tetragonal Sr2CoWO6: calculated and measured properties

Lattice constant c
- lab: 7.982 Å (powder XRD)
- lab: 7.977 Å (295 K, synchrotron X-ray and neutron powder diffraction)
- calculated, r²SCAN: 8.176 Å
- calculated, LDA: 7.855 Å

Lattice constant a
- lab: 5.582 Å (powder XRD)
- lab: 5.583 Å (295 K, synchrotron X-ray and neutron powder diffraction)
- calculated, LDA: 5.466 Å
- calculated, r²SCAN: 5.51 Å